Within DFT-r2SCAN, Y2Cs3I9 (R-3c, no. 167) is found to have a magnetic moment of 0.00 μB/atom.
Bi3SbS6 (Pmc21, no. 26) was studied in r2SCAN+rVV10, where its magnetic moment equals 0.00 μB/atom.
Within DFT-HSE06, TaHf2Ba3KO10 (P4/mmm, no. 123) is found to have a calculated E_gap of 2.17 eV.
Ta2PtAl3 (P63/mmc) was studied in DFT-r2SCAN, where its K_0 equals 193 GPa.
MgRb2Br4 (I4/mmm, no. 139) was studied in r2SCAN+rVV10, where its rigidity modulus equals 9 GPa and its tensile modulus equals 23 GPa.
CaTa2O4 (Pmm2) was studied in DFT-r2SCAN, where its magnetic moment equals 0.00 μB/atom.
a Be3Cd5Mg2S10(101) slab (I-4, no. 82) was studied in DFT-r2SCAN (remark: may be polar), where its surface energy γ equals 0.81 J/m².
an InSr5(010) slab (Pnma, no. 62) was studied in DFT-r2SCAN, where its N adsorption energy (r2SCAN) equals -1.81 eV.
Within DFT-r2SCAN, a CoFe5Sc3(10-11) slab (P-3m1, no. 164) is found to have a surface energy γ of 2.25 J/m².
V7MnAg7SiF48 (C2/m, no. 12) was studied in DFT-HSE06, where its calculated min. direct gap equals 1.84 eV.
ScCu2YTe2Se2 (P21/m, no. 11) was studied in DFT-HSE06, where its calculated min. direct gap equals 1.18 eV, its calculated SOC-corrected band gap equals 0.82 eV, its crystal density equals 5.69 g/cc and its energy above the convex hull of competing phases equals 52 meV atom⁻¹.
Ni2Fe2N (P4/mmm, no. 123) was studied in DFT-r2SCAN, where its enthalpy of formation equals -0.06 eV per atom.
Within the study of doping limits (r2SCAN, against HSE06's band edges), CdBa2SeO6 (Fm-3m, no. 225) is found to have a p-type pinning energy relative to the VBM of 1.12 eV, an n-type doping limit (E_CBM − E_F) of -0.41 eV and a lower of the two doping limits, each measured into the gap from its band edge of -0.41 eV.
Cd3Sb2Br6 (R-3m) was studied in vdW-DF3-opt2, where its enthalpy of formation equals -0.69 eV per atom.
Within r2SCAN+rVV10, Na7HgIn9Se18 (P312) is found to have a magnetic moment of 0.00 μB/atom.
When Mn2GeO4 (olivine, Pnma) is measured, the bulk modulus is 123 GPa (powder, 300 K, high-pressure synchrotron x-ray diffraction). Within r2SCAN+U, Mn2GeO4 (Pbam) is found to have a K_0 of 183 GPa.
The (111) surface of Ta6Ni8Be15 (Fm-3m) was studied in RPBE, where its N adsorption energy (RPBE) equals -2.51 eV.
V2CN (P63/mmc, no. 194) was studied in a learned potential, on a structure that the potential relaxed and DFT didn't, where its equilibrium volume V_0 from ML force field relaxation only (no DFT relaxation) equals 8.81 Å³ per atom, its ΔE_f with both energy and relaxation from an ML potential instead of DFT equals -0.796 eV per atom and its energy relative to competing phases from a machine-learning potential, on a geometry optimized with the potential but not with DFT equals 67 meV atom⁻¹.
As measured, MnIrSi (Pnma) has an ordered moment of 3.8 μB (for Mn, non-collinear cycloidal magnetic structure, neutron scattering). MnIrSi (Pnma) was studied in DFT-r2SCAN, where its max. atomic moment equals 3.86 Bohr magnetons, its magnetization equals 0.00 T, its Fermi-level spin polarization magnitude equals 0.00 % and its FM stabilisation energy against the most favourable competing order equals -24 meV per magnetic atom.
In the lab, GeS2 (phase not stated) shows a band gap of 3.4 eV. germanium disulfide (GeS2) (P-3m1, no. 164) was studied in DFT-HSE06, where its calculated E_gap equals 1.29 eV.
LiSn2O6H3 (Pnma, no. 62) was studied in r2SCAN+rVV10, where its average volume per atom equals 9.3 Å³ per atom.
Within DFT-r2SCAN, a Sn3Al2Ir3Ru3Ta5Li2(11-2) slab (C2, no. 5) (remark: may be polar) is found to have a surface energy γ of 2.25 J/m².
V3Sc2Na3O12 garnet was studied in DFT-r2SCAN, where its K_0 equals 80 GPa.
Within DFT-r2SCAN, rosiaite-type CoGeTeO6 is found to have an enthalpy of formation of -1.33 eV per atom.